Computed values

Task: estimate the r2SCAN+rVV10 result for the (210) surface of Ba2SnSbO6 in Fm-3m.
Answer: E_vac − EF 2.5 eV

Task: estimate the r2SCANh result for LiZn2Ga5P8H4 in I-4m2.
Answer: calculated direct band gap 2.17 eV, calculated Eg (with SOC) 2.15 eV, density ρ 3.57 g/cm^3 and decomposition energy (negative if stable) 51 meV/atom

Experimentally, GeS (Pnma) has a smallest direct gap of 1.59 eV (single crystal, 295 K, photoreflectance).
Q: What does HSE give for α-GeS?
A: The calculated direct band gap is 0.77 eV.

Q: What does r2SCAN+rVV10 give for the (10-14) surface of KSbTe2 in R-3m?
A: The ionization potential (IP) is 4.5 eV.

Task: estimate the r²SCAN result for Nb9V in R-3m, no. 166.
Answer: formation energy per atom 0.0 eV per atom

Task: estimate the GGA-PBEsol result for TiNbB4(10-12) surface in P6/mmm, no. 191.
Answer: E_vac − EF 4.5 eV

Q: What does r²SCAN give for Zr4AlN2 in Cmcm, no. 63?
A: The modulus of elasticity in shear is 99 GPa and the Young's modulus (Y) is 249 GPa.

Experimentally, Li2CN2 (tetragonal, I4/mmm) has a density of 1.51 g/cm³.
Q: What does r²SCAN give for Li2CN2 in R-3, no. 148?
A: The density ρ is 1.30 g/cm^3, the decomposition energy (negative if stable) is 101 meV/atom and the E_coh per atom is 4.73 eV per atom.